Simulation summary

LaB6 (space group Pm-3m), at 2 GPa
functional: DFT-PBEsol
remark: without LO-TO splitting
maximum zone-center phonon frequency (no LO-TO splitting): 1312 cm-1
experiment: LaB6 (Pm-3m) at ambient pressure: highest zone-centre phonon 1234 cm⁻¹ (powder, Raman scattering)

t-HfO2, biaxially strained by +1.6% in the (001) plane, cell otherwise fixed
functional: PBE0@PBE
calculated minimum vertical band gap: 7.157 eV
experiment: unstrained HfO2 (monoclinic, P21/c): smallest direct gap 5.61 eV (powder, 300 K, diffuse reflectance)

hexagonal ZrWS2Te2 (space group #187)
functional: DFT (LDA)
mean atomic volume: 21.2 Å³ per atom

rhombohedral cadmium zinc selenide CdZnSe2 (space group #166)
functional: PET-MAD-S 1.6 (machine-learned potential)
remark: without LO-TO splitting
maximum zone-center phonon frequency (no LO-TO splitting): 178 cm-1